DFT results

| compound | space group | system | method | result | experiment |
|---|---|---|---|---|---|
| tetragonal calcium metaniobate | P4_2/mnm | - | DFT (PBEsol) | calculated lowest direct bandgap 2.032 eV | - |
| tetragonal strontium titanium oxide | P4mm | - | PBE0 | calculated lowest direct bandgap 4.597 eV | SrTiO3 (cubic perovskite, Pm-3m): smallest direct gap 3.75 eV (Γ-Γ) |
| rhombohedral Pt3TeO6 | R3 | in the Ni3TeO6 lattice | DFT (PBE) | mean nearest-neighbor separation 2.021 Å; average distance from the Pt site to its 6 nearest neighbors 2.135 Å | - |
| hexagonal rubidium fluoride | P6_3/mmc | - | HSE06@PBE | calculated band gap 6.8 eV | RbF (Fm-3m): band gap 10.3 eV |